{"formula": "monoclinic AlGa2B3N6", "sg": "Cm", "case": "(0 1 0) surface plane, film thickness 8.6 Å", "xc": "HSE03", "remark": "doubtful: the cells may differ in a second way, such as a distortion that only some of them made, so their differences needn't come from the stated change", "electron affinity [eV]": 2.78}
{"formula": "alpha-cristobalite SiO2", "sg": "P41212", "case": "(100) surface, 10.2 Å film", "xc": "DFT-PBE", "electron affinity [eV]": 4.90, "measured": "SiO2 (phase not stated): electron affinity 0.9 eV"}
{"formula": "ferroelectric orthorhombic hafnium oxide", "case": "(1 0 0) surface plane, film thickness 7.8 Å", "xc": "DFT-PBE", "electron affinity [eV]": 2.90, "measured": "HfO2 (phase not stated): electron affinity 2.5 eV"}
{"formula": "tetragonal LaSi2TaO8", "sg": "I-4m2", "case": "(1 0 0) surface plane, film thickness 3.4 Å", "xc": "PBE0@PBE", "electron affinity [eV]": 3.80}
{"formula": "orthorhombic strontium stannate", "sg": "Pnma", "case": "(1 0 0) surface plane, film thickness 11.6 Å", "xc": "DFT-PBEsol", "electron affinity [eV]": 4.72}
{"formula": "cubic cesium chloride", "sg": "Pm-3m", "case": "(1 1 0) surface plane, film thickness 14.0 Å", "xc": "DFT-PBE", "electron affinity [eV]": 0.88}
{"formula": "wurtzite CdS", "sg": "P63mc", "case": "(11-20) surface, 8.2 Å film", "xc": "DFT (r2SCAN)", "electron affinity [eV]": 4.04, "measured": "CdS (P63mc): electron affinity 4.8 eV (single crystal, photoemission)"}
{"formula": "Ga4AlP2As3", "sg": "I-4m2", "case": "(100) surface, 5.9 Å film", "xc": "DFT (r2SCAN)", "electron affinity [eV]": 4.89}
{"formula": "half-Heusler zirconium nickel tin", "case": "(1 1 0) surface plane, film thickness 4.3 Å", "xc": "DFT (LDA)", "electron affinity [eV]": 4.13}
{"formula": "In2GaSb3", "sg": "I-4m2", "case": "(100) surface, 9.2 Å film", "xc": "DFT-PBE", "electron affinity [eV]": 4.02}
{"formula": "rhombohedral NaBiSSe", "sg": "R3m", "case": "(11-20) surface plane, film thickness 8.3 Å", "xc": "revPBE", "electron affinity [eV]": 3.01}
{"formula": "hexagonal CaFI", "sg": "P6_3/mmc", "case": "(11-20) surface plane, film thickness 11.0 Å", "xc": "HSE06@PBE", "electron affinity [eV]": 1.83}